Simulation summary

As measured, Na3WO4Cl (P4/nmm) has a volume of 16.83 Å³/atom (293 K, diffraction). At the vdW-DF2 level, Na3WO4Cl (P4/nmm) shows a mean atomic volume of 17.2 Å³/atom.